Computed values

crystal, symmetry, system, theory, remark, result, observed
Ca2Cu2AsSb, "P-6m2, hexagonal", -1.2% equibiaxial strain in (10-10), HSE06 hybrid DFT, doubtful, theoretical lowest direct bandgap 0.557 eV, -
rock-salt SrO, Fm-3m, -, SCAN, -, theoretical lowest direct bandgap 3.889 eV, "smallest direct gap = 5.79 eV (at X, at an unstated temperature, by optical measurements, on a single crystal)"
Ba2SrWO6, "R-3, rhombohedral", -, HSE06 hybrid DFT, -, theoretical lowest direct bandgap 4.467 eV, -
scheelite-type CaMoO4, "I4_1/a, tetragonal", under uniaxial strain of +1% in the [001] direction, r2SCAN meta-GGA, -, theoretical lowest direct bandgap 3.813 eV, "unstrained CaMoO4 (tetragonal scheelite, I41/a): band gap = 3.79 eV (powder, UV-vis diffuse reflectance)"
NaGaO2, "I-42d, tetragonal", -, HSEsol, -, theoretical lowest direct bandgap 4.381 eV, -
Ga7P3As3Sb, "R3m, rhombohedral", under uniaxial strain of +1.2% in the [0001] direction, r2SCANh, -, theoretical lowest direct bandgap 0.630 eV; elastic strain energy 1.521 meV/atom; uniaxial stress σ (positive in tension) 1.808 GPa, -
Cs2Sn2O3, R-3m, -, r2SCAN0, -, theoretical lowest direct bandgap 2.478 eV, -
CdHgZnS3, "Cm, monoclinic", -, HSE06 hybrid DFT, -, theoretical lowest direct bandgap 1.730 eV, -
Sr2RuH6, "Fm-3m, cubic", +2% equibiaxial strain in (001), DD-r2SCANH, -, theoretical lowest direct bandgap 4.661 eV, -
ordered Rb0.5Li0.5Br, "Immm, orthorhombic", P = 6 GPa, DD-RSH-CAM, -, theoretical lowest direct bandgap 7.354 eV, -
HgAs2S4, "C2/m, monoclinic", -, r2SCAN50, -, theoretical lowest direct bandgap 4.444 eV, -
Mo2SSe2Te, "R3m, rhombohedral", +2.4% equibiaxial strain in (0001), LC-ωPBE, -, theoretical lowest direct bandgap 3.690 eV, -